DFT results

According to hybrid DFT (HSE06), monoclinic LaTaO4 (P2/c, monoclinic) has a computed energy band gap of 5.53 eV.
At the DFT (r2SCAN) level, YBaCuFeO5 (P4mm) (+2% uniaxial strain along [001], other dimensions held) (remark: not the ground state) shows a computed energy band gap of 0.00 eV.
At the PET-OMAD-S (machine-learned potential) level, hexagonal ZrAuPb (P-6m2, hexagonal) shows a Hill-averaged shear modulus G_H of 29.59 GPa, an E_Hill of 81.06 GPa, a C11 of 163.0 GPa, a C12 of 117.8 GPa, a C13 of 74.91 GPa and a C33 of 112.8 GPa.
According to DFT (LDA), rhombohedral Zn2Ga3ScO8 (R-3m, rhombohedral) has a computed energy band gap of 2.57 eV.
At the DFT (r2SCAN) level, cubic perovskite BaMoO3 (Pm-3m) (-0.5% uniaxial strain along [001]) (remark: without LO-TO splitting) shows a top zone-centre optical mode of 546 1/cm.
According to HSEsol, monoclinic Ba2BiTaO6 (C2/m, monoclinic) (+1% uniaxial strain along [001]) has a computed direct band gap of 3.449 eV. Experiment gives Ba2BiTaO6 (R-3) a band gap of 3.2 eV (film, 40 nm, optical absorption).
According to DFT (PBEsol), trigonal Na2ThAs2 (P-3m1, trigonal) (+2.4% biaxial strain in the (11-20) plane, other dimensions held) has a total energy per atom referenced to zero strain of 8.832 meV atom⁻¹ and a direction-averaged in-plane stress σ_ip (positive for tension) of 2.130 GPa.
At the DFT (r2SCAN) level, tetragonal PNbO4 (I41/a, tetragonal) shows an electronic density of states near the Fermi level (within about 0.4 eV) of 0.387 states/eV per atom.
According to DFT (PBEsol), cubic BN (F-43m, cubic) (+2.25% shear strain between [110] and [001]) (remark: without LO-TO splitting) has a top zone-centre optical mode of 1077 1/cm. When unstrained BN (zinc blende (cubic), F-43m) is measured, the highest zone-centre phonon is 1056 cm⁻¹ (Raman scattering).
At the DFT (r2SCAN) level, 1T-VTe2 (P-3m1) (+6.75% shear strain between [1-100] and [11-20]) shows a total magnetic moment per atom of 0.43 Bohr magnetons per atom.
According to DFT (PBEsol), MoPd3 (I4/mmm) has a Debye temperature derived from elastic moduli of 406.5 K.
According to PBE0, orthorhombic B4PAs2Sb (Pmm2, orthorhombic) has a computed energy band gap of 2.06 eV.
At the DFT (PBEsol) level, tetragonal Ti4WRu (P4/mmm, tetragonal) shows a heat of formation of -0.22 eV per atom.
According to AM05, tetragonal AgCuPS4 (I-4, tetragonal) (-4.5% biaxial strain in the (001) plane) has an electronic density of states near the Fermi level (within about 0.2 eV) of 0.909 states/eV per atom.
At the DFT (r2SCAN) level, rhombohedral KNbO3 (R3m) (+2.4% biaxial strain in the (11-20) plane) shows a total energy per atom referenced to zero strain of 10.05 meV atom⁻¹ and a direction-averaged in-plane stress σ_ip (positive for tension) of 5.199 GPa.
According to r2SCAN+rVV10, tetragonal WNi6Zn (P4/mmm, tetragonal) (+2% biaxial strain in the (001) plane) has an electronic density of states near the Fermi level (within about 0.2 eV) of 0.283 states/eV per atom, a total energy per atom referenced to zero strain of 7.990 meV atom⁻¹ and a direction-averaged in-plane stress σ_ip (positive for tension) of 5.383 GPa.
At the mTASK level, orthorhombic RbZnI3 (Cmc21, orthorhombic) (remark: doubtful) shows a hole effective mass (harmonic mean over directions) of 1.031 m₀.
At the DFT (r2SCAN) level, rhombohedral Zn4S3Te (R3m, rhombohedral) (-4.5% uniaxial strain along [0001]) shows a softest optical mode frequency at q = 0 (negative if unstable) of 39.78 1/cm.
At the DFT (r2SCAN) level, orthorhombic BaSiO3 (P212121, orthorhombic) shows an average volume per atom of 16.1 Å³/atom.
At the rMS-RPBEl level, tetragonal Pb4SSe2Te (P4mm, tetragonal) shows a computed direct band gap of 0.492 eV.
According to PET-OMat-S (machine-learned potential), cubic Fe2Ni (Fd-3m, cubic) has a softest optical mode frequency at q = 0 (negative if unstable) of 70.03 1/cm.
According to DFT (r2SCAN), rhombohedral Ba4N2HBr (R-3m, rhombohedral) has an a-axis length of 4.076 angstrom, a lattice constant c of 44.45 angstrom, a theoretical density of 5.127 g/cc, an average nearest-neighbor distance of 2.895 angstrom, a minimum distance from Br to its nearest neighbors of 3.448 angstrom and a maximum distance from Br to its first-shell neighbors of 3.448 angstrom.
At the PET-OMAD-S (machine-learned potential) level, chalcopyrite AgAlS2 (I-42d) (-1.2% biaxial strain in the (001) plane) shows a total energy per atom referenced to zero strain of 1.245 meV atom⁻¹ and a direction-averaged in-plane stress σ_ip (positive for tension) of -0.810 GPa.
According to HISS, hexagonal ScHfN2 (P63/mmc, hexagonal) has a computed energy band gap of 0.00 eV.